| compound | symmetry | system | theory | remark | result | experimental value |
|---|---|---|---|---|---|---|
| Al2CaTe4 | No. 97 | +3% biaxial strain in the (110) plane, other dimensions held | HSE06 | - | calculated minimum direct energy gap 2.170 eV; directional harmonic mean hole mass ⟨1/mh*⟩⁻¹ 0.511 m_0; E(ε) − E(0) 12.65 meV/atom; average in-plane normal stress (+ tensile, − compressive) 2.014 GPa | - |
| epsilon-iron monosilicide | No. 198 | - | HSE06 | - | calculated minimum direct energy gap 1.532 eV; median energy of optical transitions 4.740 eV | smallest direct gap = 0.07 eV (cubic FeSi (B20), single crystal, 7 K, spectroscopic ellipsometry) |
| LaS6Sc3 | No. 44 | - | WC | - | calculated minimum direct energy gap 0.898 eV | - |
| FGeO3PbTl | No. 187 | at 10 GPa | SCAN0 | - | calculated minimum direct energy gap 4.639 eV | - |
| SnO (tin monoxide) | No. 31 | -1% biaxial strain in the (100) plane | HSE06+D3(BJ) | - | calculated minimum direct energy gap 2.508 eV; directional harmonic mean hole mass ⟨1/mh*⟩⁻¹ 0.691 m_0 | unstrained SnO (P4/nmm): smallest direct gap = 2.5 eV |
| CuAgHgSnTe4 | I-4 | - | r2SCAN0 | - | calculated minimum direct energy gap 0.979 eV | - |
| BaCaGeS4 | P21/m | -2% uniaxial strain along [100] | GW (G0W0@r2SCAN) | - | calculated minimum direct energy gap 4.442 eV | - |
| CaYPTe | R3m | on the lattice of CaLaPTe | HSE06 | - | calculated minimum direct energy gap 2.437 eV | - |
| Al2GaN6Sc3 | No. 8 | +1.6% uniaxial strain along [001], other dimensions held | AM05 | - | calculated minimum direct energy gap 2.677 eV | - |
| C5H8N4O4 | Cc | at 6 GPa | r2SCAN+D3(BJ) | - | calculated minimum direct energy gap 3.442 eV | - |
| GaMgSScSe2Te | No. 1 | on the lattice of MgGaAlSe2STe | HSE06 | - | calculated minimum direct energy gap 2.758 eV; directional harmonic mean hole mass ⟨1/mh*⟩⁻¹ 1.260 m_0 | - |
| Ag7Zr6F31 | R-3 | +1% uniaxial strain along [11-20] | r2SCAN+rVV10+SOC | - | calculated minimum direct energy gap 3.142 eV | - |
| stannite Ag2Se4SiZn | No. 121 | -1.5% biaxial strain in the (001) plane | r²SCAN | - | calculated minimum direct energy gap 0.944 eV | - |
| Ge3O8Zr | No. 111 | - | GW (G0W0@HSE06) | - | calculated minimum direct energy gap 4.236 eV | - |
| B1 barium sulfide | - | +2.4% biaxial strain in the (111) plane, other dimensions held | r2SCAN0 | - | calculated minimum direct energy gap 4.180 eV | unstrained BaS (NaCl type, Fm-3m): smallest direct gap = 3.94 eV (single crystal, 2 K, direct gap at X point) |
| CaF6Te | No. 12 | - | DD-RSH-CAM | - | calculated minimum direct energy gap 8.475 eV; median energy of optical transitions 13.18 eV | - |
| stannite-type copper cadmium tin selenide | - | - | B1WC | - | calculated minimum direct energy gap 0.520 eV | band gap = 0.9 eV |
| Cu2ZnGeSe4 (copper zinc germanium selenide) | No. 31 | - | SCAN0 | - | calculated minimum direct energy gap 1.831 eV | Cu2ZnGeSe4 (I-4): band gap = 1.38 eV (powder, diffuse reflectance) |
| Ge2SeSnTe2 | No. 8 | +1.5% uniaxial strain along [010], other dimensions held | mBJ | - | calculated minimum direct energy gap 0.750 eV | - |
| BaCaO2 | No. 123 | - | HISS | - | calculated minimum direct energy gap 4.182 eV; G_VRH 51.99 GPa; Hill-averaged Young's modulus 131.6 GPa; stiffness matrix element C11 159.9 GPa; stiffness matrix element C12 62.55 GPa; stiffness matrix element C13 56.47 GPa | - |
| Al4As4InSb | No. 119 | - | SCAN | - | calculated minimum direct energy gap 1.229 eV | - |
| C8H9NSe | P-1 | - | HSE06+D3(BJ) | - | calculated minimum direct energy gap 2.955 eV | - |
| Cd2Sn2PSb3 | C2 | +1.2% biaxial strain in the (001) plane | HSE06 | - | calculated minimum direct energy gap 0.241 eV | - |
| Hg2SeTe3Zn2 | No. 8 | - | HSE06 | - | calculated minimum direct energy gap 0.344 eV | - |
| F2O2Pd | No. 2 | +2.4% biaxial strain in the (100) plane | rev-vdW-DF2 | - | calculated minimum direct energy gap 0.941 eV | - |
| Mg2Zn2SSe2Te | Amm2 | - | B1WC | - | calculated minimum direct energy gap 1.861 eV; median energy of optical transitions 6.500 eV | - |
| CsNaMg2P2 | P4mm | - | HSE06 | - | calculated minimum direct energy gap 1.887 eV | - |
| Pb6S3Se4Sn | No. 8 | - | TM | doubtful: the gap is so narrow that the bands may be crossed or inverted | calculated minimum direct energy gap 0.106 eV | - |
| Cd2Mg4S5Se | No. 156 | +3% shear strain between [11-20] and [0001] | PBE0 | - | calculated minimum direct energy gap 2.973 eV | - |
| LaScO3 (lanthanum scandate) | No. 156 | - | GGA-PBEsol | - | calculated minimum direct energy gap 3.766 eV | LaScO3 (Pnma): band gap = 6.0 eV (onset of optical conductivity) |
| Cd6MgSe5Te2 | No. 160 | - | HSE06 | - | calculated minimum direct energy gap 0.970 eV | - |
| N2O2S2Se | No. 15 | - | r2SCAN-L | - | calculated minimum direct energy gap 1.618 eV | - |